| Formula | Symmetry | Case | Functional | Remark | Result | measured |
|---|---|---|---|---|---|---|
| SrLi4Ge3 | P4/mmm | on the lattice of SrMg4Ge3 | PBEsol | - | density of states within about 0.2 eV of the Fermi level 0.494 states/eV per atom | - |
| Lu3PtAu2 | P4/mmm | - | LDA | - | energy of formation -1.01 eV/atom | - |
| LaLuSe3 | Pnma | - | PBEsol | - | energy of formation -1.91 eV/atom | - |
| Ta2CuCo3Ni2 | Cmmm | - | MACE-MPA-0 (machine-learned potential) | - | lowest optical phonon at the zone centre (negative if imaginary) 111.2 cm⁻¹ | - |
| RbTaO3 | Pm-3m | cell parameters taken from KTaO3 | LDA | - | calculated band gap 2.07 eV | - |
| Ni2AuIn | Fm-3m | - | HSE06 | - | density of states within about 0.4 eV of the Fermi level 0.387 states/eV per atom | - |
| Mg2SnHg2S5 | R3m | at 4 gigapascals | BEEF-vdW | - | density of states within about 0.2 eV of the Fermi level 0.149 states/eV per atom | - |
| HfZrTaTe6 | P3m1 | - | rev-vdW-DF2 | - | density of states within about 0.2 eV of the Fermi level 0.476 states/eV per atom | - |
| Cr4Zn2CP | P-3m1 | - | BLYP | doubtful: it includes the strain energy of another functional's geometry | energy of formation 0.15 eV/atom | - |
| Pt2GaS3 | Cm | - | PBEsol | - | volume 18.8 Å³/atom | - |
| Fe2AlB2 MAB phase | - | ε_biax = +1.6% in the (001) plane | PBEsol | - | volume 9.1 Å³/atom | unstrained Fe2AlB2 (Cmmm): volume = 9.28 Å³/atom (diffraction) |
| KRbU2O6 | Fm-3m | +3% [111] uniaxial strain | MACE-MPA-0 (machine-learned potential) | - | volume 16.6 Å³/atom | - |
| ordered Sc0.6Ga0.4N | I-4m2 | - | PBEsol | - | calculated band gap 2.04 eV | - |
| Ba2HfTaO6 | P4/mmm | - | HSE06 | - | density of states within about 0.2 eV of the Fermi level 0.201 states/eV per atom | - |
| Zr2Mn6B | Fm-3m | UUD spin structure | WC | - | largest spin moment on one atom 1.523 μB | - |
| PtInPb | P4/nmm | - | PET-OMat-S (machine-learned potential) | - | elastic constant C44 15.15 GPa; Poisson's ratio (Hill average) 0.378; longitudinal speed of sound in a polycrystal 2.873 km/s; transverse speed of sound in a polycrystal 1.272 km/s; elastic Debye temperature 147.0 K | - |
| GaAl5SbAs5 | Pmm2 | - | PBEsol+D3(BJ) | doubtful | hole mass (harmonic mean over directions) 0.222 m_e | - |
| MgHg3SeSTe2 | Cm | - | HSE06 | doubtful: two programs disagree under PBEsol | volume 30.5 Å³/atom | - |
| MoWRu6Ge8 | R3 | - | MACE-MPA-0 (machine-learned potential) | - | volume 14.7 Å³/atom | - |
| Pt3Al | Pm-3m | -1.6% biaxial strain in the (110) plane | LAK | - | calculated band gap 0.00 eV | - |
| PbZrF6 | Cmme | - | optB88-vdW | - | calculated smallest direct gap 5.132 eV | - |
| delafossite YCuO2 | R-3m | +2.4% biaxial strain in the (10-10) plane, other dimensions held | LDA | - | calculated smallest direct gap 2.784 eV | - |
| Ti2WRuN4 | P-6m2 | - | SevenNet-l3i5 (machine-learned potential) | without LO-TO splitting | top optical phonon 669 cm-1 | - |
| C5H4N2O2 | P2_1/m | - | r2SCAN+D3(BJ) | - | lattice constant a 5.934 Å; lattice constant b 6.028 Å; lattice constant c 7.423 Å; density 1.667 g/cm³; mean distance to the nearest neighbour 1.155 Å; β of the conventional cell 111.4 ° | a = 6.008, b = 6.352, c = 7.483 Å (single crystal, 293 K, single-crystal X-ray diffraction, on the paper's own axes) |
| KB3S5 | P1 | - | PBEsol | - | volume 20.4 Å³/atom | - |
| Ta4Ir5Bi5 | I-4 | - | MACE-MPA-0+D3(BJ) (machine-learned potential) | - | energy of formation 0.12 eV/atom | - |
| O | I4/mmm | at 4 GPa, started as Fmmm | r2SCAN+rVV10 | doubtful: the cell's symmetry or starting geometry may have kept it from a lower structure | volume 9.3 Å³/atom | - |
| V3Pd2Pt | P4/mmm | +1.6% [110] uniaxial strain | TPSS | - | density of states within about 0.2 eV of the Fermi level 0.881 states/eV per atom | - |
| Pb2Mg4SSe5 | P3m1 | - | r2SCAN | - | volume 29.2 Å³/atom | - |
| ScPtNiGa | P6_3mc | - | PBEsol | - | volume 15.4 Å³/atom | - |
| MgZn4S3Se2 | I-4m2 | - | PET-MAD-S 1.6 (machine-learned potential) | - | energy of formation -1.06 eV/atom | - |
| Ni2Pt7 | Fmmm | - | r2SCAN | - | net moment 0.44 μB/atom | - |